compound & space group & case & functional & remark & result & experimental value \\
\hline
KNbO3 & Amm2, orthorhombic & As_{O} center (6-fold site), 1 in 18 & r2SCAN meta-GGA & - & calculated maximum gap around the Fermi energy 0.590 eV; calculated E_gap (HOMO-LUMO) 0.590 eV & - \\
Ga2Al4P5Se & Cm, monoclinic & far pair & r2SCAN+rVV10 & - & calculated maximum gap around the Fermi energy 1.624 eV; calculated E_gap (HOMO-LUMO) 0.000 eV & - \\
Ga2Al3As4Sb & Imm2, orthorhombic & - & r2SCAN meta-GGA & - & calculated maximum gap around the Fermi energy 1.179 eV; calculated E_gap (HOMO-LUMO) 1.179 eV & - \\
TiPtS2Se2 & Pm, monoclinic & Pt_{Se}× center (next to 1 Pt and 2 Ti), 24-atom cell & HSE06 hybrid DFT & - & calculated maximum gap around the Fermi energy 1.110 eV; calculated E_gap (HOMO-LUMO) 1.110 eV & - \\
TiSnPt2Se8 & - & vanadium at the Pt position (site 1 of 2) in a sheet, 1 in 6 & DFT (PBEsol) & - & calculated maximum gap around the Fermi energy 0.275 eV; calculated E_gap (HOMO-LUMO) 0.275 eV & - \\
Pb5Sn2Se2Te5 & Cm, monoclinic & Al_{Sn} center (next to 3 Se and 3 Te), 1 in 6 & r2SCAN meta-GGA & - & calculated maximum gap around the Fermi energy 0.677 eV; calculated E_gap (HOMO-LUMO) 0.000 eV & - \\
Nb2Co2GaSb & I-42d, tetragonal & Ta_{Nb} center, 1 in 8 & HSE06 hybrid DFT & - & calculated maximum gap around the Fermi energy 1.274 eV; calculated E_gap (HOMO-LUMO) 1.274 eV & - \\
Sn5S8Se2 & P-3m1, trigonal & - & B1WC & - & calculated maximum gap around the Fermi energy 1.689 eV; calculated E_gap (HOMO-LUMO) 1.689 eV & SnS1.6Se0.4 (alloy, P-3m1): optical gap = 1.9 eV (300 K, piezoreflectance) \\
Na2HOBr & P2_1/m, monoclinic & - & HSE06 hybrid DFT & - & calculated maximum gap around the Fermi energy 4.884 eV; calculated E_gap (HOMO-LUMO) 4.884 eV & - \\
RbGaSbH & P3m1 & neutral Ga-on-Sb antisite, 36-atom cell & optB86b-vdW & - & calculated maximum gap around the Fermi energy 0.288 eV; calculated E_gap (HOMO-LUMO) 0.288 eV & - \\
K3In2Br5 & I4/mmm, tetragonal & v_{K}× center (site 1 of 2), 30-atom cell & HSE06 hybrid DFT & - & calculated maximum gap around the Fermi energy 2.199 eV; calculated E_gap (HOMO-LUMO) 0.000 eV & - \\
delafossite CuAlO2 & R-3m, rhombohedral & - & DD-RSH-CAM & - & calculated maximum gap around the Fermi energy 4.548 eV; calculated E_gap (HOMO-LUMO) 4.548 eV & - \\
TlAu3O6 & C2/m, monoclinic & He_{i}× center, 30-atom cell & HSE06+D3(BJ) & - & calculated maximum gap around the Fermi energy 2.529 eV; calculated E_gap (HOMO-LUMO) 2.529 eV & - \\
Ga8Te4SeS3 & Pm, monoclinic & Bi_{Te} center (site 4 of 4), 1 in 8 & HSE06+D3(BJ) & doubtful & calculated maximum gap around the Fermi energy 0.600 eV & - \\
K2Cu3Se4O12 & P-1, triclinic & v_{Cu}× center (site 1 of 2), 42-atom cell & DFT (PBEsol) & - & calculated maximum gap around the Fermi energy 2.269 eV; calculated E_gap (HOMO-LUMO) 0.024 eV & - \\
SrLaAgSeTe2 & Cmcm, orthorhombic & - & HSE06 hybrid DFT & - & calculated maximum gap around the Fermi energy 1.648 eV; calculated E_gap (HOMO-LUMO) 1.648 eV & - \\
wolframite-type GaTaO4 & - & Br_{O} center (next to 2 Ga and 1 Ta), 1 in 16 & HSE06 hybrid DFT & doubtful: a missing or small moment may come from starting with too little spin, or none & calculated maximum gap around the Fermi energy 3.856 eV; calculated E_gap (HOMO-LUMO) 0.000 eV & undoped GaTaO4 (P2/c): band gap = 4.61 eV (powder, diffuse reflectance) \\
InAlB4N6 & P3m1, trigonal & - & HISS & - & calculated maximum gap around the Fermi energy 1.980 eV; calculated E_gap (HOMO-LUMO) 1.980 eV & - \\
Sc2CdSnO6 & R3, rhombohedral & Zr_{Sc} center (site 2 of 2), 1 in 8 & HSE06 hybrid DFT & - & calculated maximum gap around the Fermi energy 3.957 eV; calculated E_gap (HOMO-LUMO) 0.000 eV & - \\
Pb4SnS4Se & C2/m & neutral Sn-on-Pb antisite (next to 6 S), 30-atom cell & HISS & doubtful: the cells may differ in a second way, such as a distortion that only some of them made, so their differences needn't come from the stated change & calculated maximum gap around the Fermi energy 0.781 eV; calculated E_gap (HOMO-LUMO) 0.781 eV & - \\
RbH3O2 & Cc, monoclinic & - & HSE06 hybrid DFT & - & calculated maximum gap around the Fermi energy 5.962 eV; calculated E_gap (HOMO-LUMO) 5.962 eV & - \\
CsRb2YI6 & R3 & neutral Cs-on-Rb antisite (site 2 of 2), 30-atom cell & TPSS & - & calculated maximum gap around the Fermi energy 3.676 eV; calculated E_gap (HOMO-LUMO) 3.676 eV & - \\
beta-GaSe & - & - & HSE06+D3(BJ) & - & calculated maximum gap around the Fermi energy 1.448 eV; calculated E_gap (HOMO-LUMO) 1.448 eV & band gap = 2.0 eV \\
Cd2Zn6S5Se3 & P3m1 & - & DFT (PBEsol) & - & calculated maximum gap around the Fermi energy 0.785 eV; calculated E_gap (HOMO-LUMO) 0.785 eV & - \\
H2FePO5 & C2/c, monoclinic & - & HSE06 hybrid DFT & not the ground state & calculated maximum gap around the Fermi energy 3.137 eV; calculated E_gap (HOMO-LUMO) 3.137 eV; largest local spin magnetic moment μ_spin 4.176 μB & - \\
UCu2P2O10 & C2/m, monoclinic & N_{O} center (site 4 of 4), 1 in 20 & r2SCANh & doubtful & calculated maximum gap around the Fermi energy 2.444 eV & - \\
K2MnH6 & Fm-3m & Al substituting for Mn, 1 in 4 & HSE06 hybrid DFT & - & calculated maximum gap around the Fermi energy 2.282 eV; calculated E_gap (HOMO-LUMO) 0.559 eV; total spin moment per cell 10 μB; largest local spin magnetic moment μ_spin 3.248 μB & - \\
stannite Cu2FeSnS4 & - & Cd_{Cu} center, 1 in 8 & HSE06 hybrid DFT & not the ground state; doubtful: the moment doesn't fit the electron count, so bands are partly filled on this k-mesh & calculated maximum gap around the Fermi energy 1.002 eV; calculated E_gap (HOMO-LUMO) 0.000 eV; total spin moment per cell 15.75 μB; largest local spin magnetic moment μ_spin 3.483 μB & undoped Cu2FeSnS4 (I-42m): band gap = 1.5 eV \\
monoclinic NiWO4 & - & Au_{Ni} center, 1 in 4 & B3LYP & not the ground state; doubtful & calculated maximum gap around the Fermi energy 1.495 eV & undoped NiWO4 (wolframite, P2/c): band gap = 2.97 eV \\
wolframite-type NiMoO4 & - & Zn_{Ni} center, 1 in 4 & r2SCAN meta-GGA & not the ground state & calculated maximum gap around the Fermi energy 1.572 eV; calculated E_gap (HOMO-LUMO) 1.572 eV & undoped NiMoO4 (P2/c): band gap = 1.7 eV (polycrystal, 295 K, optical reflectance edge) \\
CsReF6 & R-3, rhombohedral & Cl_{F} center, 1 in 18 & HSE06 hybrid DFT & doubtful & calculated maximum gap around the Fermi energy 1.775 eV; calculated E_gap (HOMO-LUMO) 1.775 eV; total spin moment per cell 2 μB; largest local spin magnetic moment μ_spin 1.724 μB & - \\
BeHg6Te7 & R3, rhombohedral & Cd_{Hg} center (site 1 of 2), 1 in 12 & evGW0@r2SCAN & - & calculated maximum gap around the Fermi energy 0.359 eV; calculated E_gap (HOMO-LUMO) 0.359 eV & - \\